Simulation summary

Within GGA-PBEsol, Pt₂AuZn₃ (P4/mmm) (pressurized to 1.5 GPa) is found to have a minimum optical phonon frequency ω_min at the Γ point (imaginary modes negative) of 48.17 cm⁻¹.
Within r²SCAN+rVV10, CsTlO₂ (R3m) (remark: doubtful: it includes the strain energy of another functional's geometry) is found to have a ΔEf of -1.14 eV per atom.
Within GGA-PBEsol, rock-salt CaO (Fm-3m) is found to have a GH of 80.11 GPa, a Young's modulus (Voigt–Reuss–Hill average) of 195.3 GPa, a single-crystal elastic constant C11 of 230.0 GPa, a single-crystal elastic constant C12 of 58.69 GPa, a single-crystal elastic constant C44 of 76.62 GPa and a νH of 0.219. In experiments on CaO (Fm-3m), the shear modulus is 81 GPa, the Young's modulus is 200 GPa (ceramic), the C11 is 226.2 GPa (B1, single crystal, 295 K), the C12 is 62.4 GPa (B1, single crystal, 295 K), the C44 is 81 GPa (NaCl type, single crystal, 298 K) and the Poisson's ratio is 0.21 (isotropic average of measured elastic constants).
ordered Ta₀.₅Nb₀.₅N (Pmc2₁) was studied in r²SCAN+rVV10, where its electronic density of states near the Fermi level (within about 0.2 eV) equals 0.263 states/eV per atom.
KLaTl₂I₆ (R3) was studied in HSE06, where its minimum optical phonon frequency ω_min at the Γ point (imaginary modes negative) equals 23.07 cm⁻¹.
Within PET-OMat-S (machine-learned potential), CuAlTe₂ (I4̄2d) is found to have an average volume per atom of 28.0 Å³ per atom.
CoAu₂CuSn₂ (Immm) ([100] axis strained uniaxially by -0.75%) was studied in TASK (remark: not the ground state; doubtful: the run may have ended in a false, metastable or unconverged electronic or spin state), where its magnetic moment per atom equals 0.26 Bohr magnetons per atom.
Rb₂NaRhI₂Br₄ (C2/m) was studied in LDA, where its ΔEf equals -1.40 eV per atom.
Within LDA, Cd₅ZnS₃Se₃ (R3) (remark: doubtful: it includes the strain energy of another functional's geometry) is found to have a ΔEf of -0.61 eV per atom.
Rb₄AuI₂Cl (P2/m) was studied in GGA-PBEsol, where its ΔEf equals -1.32 eV per atom.
Within optPBE-vdW, VHf₂NbC₄ (Cmmm) (remark: doubtful: it includes the strain energy of another functional's geometry) is found to have a ΔEf of -0.75 eV per atom.
Pd₂AgZn (Fm3̄m) (pressurized to 16 GPa) was studied in GGA-PBEsol, where its average volume per atom equals 13.6 Å³ per atom.
YLuGa₂Te₆ (Cm) was studied in HLE17, where its calculated band gap equals 0.90 eV.
CdHgZn3S5 (R3m) was studied in HSE06, where its ΔEf equals -0.76 eV per atom.
Within HSE12, InGa₃AsSb₃ (R3m) is found to have a calculated band gap of 0.00 eV.
RuSF (P3m1) was studied in r²SCAN+rVV10 (remark: without LO-TO splitting), where its highest phonon wavenumber at q = 0 (without LO–TO splitting) equals 413 cm⁻¹.
Within PET-OMat-S (machine-learned potential), Al₂S₂Se (I4₁md) is found to have a single-crystal elastic constant C44 of 20.07 GPa, a max. Γ phonon freq. (computed cell) of 487.1 cm⁻¹, a νH of 0.215, an isotropic aggregate VP of 4.569 km/s, a transverse sound velocity vt of the polycrystalline aggregate of 2.752 km/s and a ΘD (elastic) of 309.5 K.
Within GGA-PBEsol, Ca₃SiO (Imma) (remark: without LO-TO splitting) is found to have a highest phonon wavenumber at q = 0 (without LO–TO splitting) of 388 cm⁻¹.
Cs₂AuI (Cmcm) was studied in WC, where its calculated direct gap Eg,dir equals 1.035 eV.
Within GGA-PBEsol, PbCd₂ZnSe₄ (Pm) (remark: doubtful) is found to have a one-third of the trace of the high-frequency dielectric tensor of 8.691 and a directionally averaged long-wavelength refractive index of 2.948.
Y₂Cu₃Zn (R3̄m) was studied in MACE-MPA-0 (machine-learned potential), where its single-crystal elastic constant C44 equals 22.16 GPa, its νH equals 0.332, its isotropic aggregate VP equals 4.055 km/s, its transverse sound velocity vt of the polycrystalline aggregate equals 2.035 km/s and its ΘD (elastic) equals 261.0 K.
Within HSE06, ordered Mg₀.₄Cd₀.₆Te (R3m) (-1% (101̄0) biaxial strain) is found to have an average volume per atom of 34.3 Å³ per atom.
Within r²SCAN+D3(BJ), Hf₂PtSe₃Te₃ (Cm) ([010] axis strained uniaxially by -2%) is found to have a strain-induced change in total energy of 3.509 meV/atom and a uniaxial stress (tension positive) of -2.108 GPa.
Mg₂Hf₂Ti (I4/mmm) was studied in MACE-MPA-0 (machine-learned potential) (remark: without LO-TO splitting), where its highest phonon wavenumber at q = 0 (without LO–TO splitting) equals 211 cm⁻¹.
Within HSE06, SrZrN₂ (R3̄m) (+1.2% (0001) biaxial strain) is found to have an average volume per atom of 14.7 Å³ per atom.
ordered Mo₀.₅W₀.₅Co₃ (Cmmm) was studied in GGA-PBEsol, where its density equals 11.67 g/cc, its average nearest-neighbor distance equals 2.514 Å, its cell parameter a equals 5.036 Å, its cell length b equals 7.107 Å, its c-axis length equals 5.036 Å and its mean nearest-neighbour (NN) distance of molybdenum for a coordination number of 12 equals 2.515 Å.
Within HSE06, RbNaZn₂P₂ (P3̄m1) is found to have an average volume per atom of 23.3 Å³ per atom.
ZrTa₂Rh₉ (P3̄m1) was studied in r²SCAN, where its ΔEf equals -0.69 eV per atom.
ZrSn3O8 (Pmmm) was studied in r²SCAN, where its GH equals 97.64 GPa, its Young's modulus (Voigt–Reuss–Hill average) equals 253.3 GPa, its νH equals 0.297, its isotropic aggregate VP equals 7.244 km/s and its transverse sound velocity vt of the polycrystalline aggregate equals 3.893 km/s.
Within r²SCAN, Ba₂SrNb₂O₈ (R3̄m) is found to have a minimum optical phonon frequency ω_min at the Γ point (imaginary modes negative) of -57.77 cm⁻¹, a one-third of the trace of the high-frequency dielectric tensor of 3.521, a directionally averaged long-wavelength refractive index of 1.876 and a birefringence n∥ − n⊥ relative to the optic axis of 0.046.
In₂Al₅P₃As₄ (R3m) ([0001] axis strained uniaxially by -3%) was studied in MACE-MPA-0+D3(BJ) (machine-learned potential), where its strain-induced change in total energy equals 8.054 meV/atom and its uniaxial stress (tension positive) equals -3.661 GPa.
Within GGA-PBEsol, NaLiSrSiO₄ (I4̄) (-3% (001) biaxial strain) (remark: without LO-TO splitting) is found to have a highest phonon wavenumber at q = 0 (without LO–TO splitting) of 870 cm⁻¹.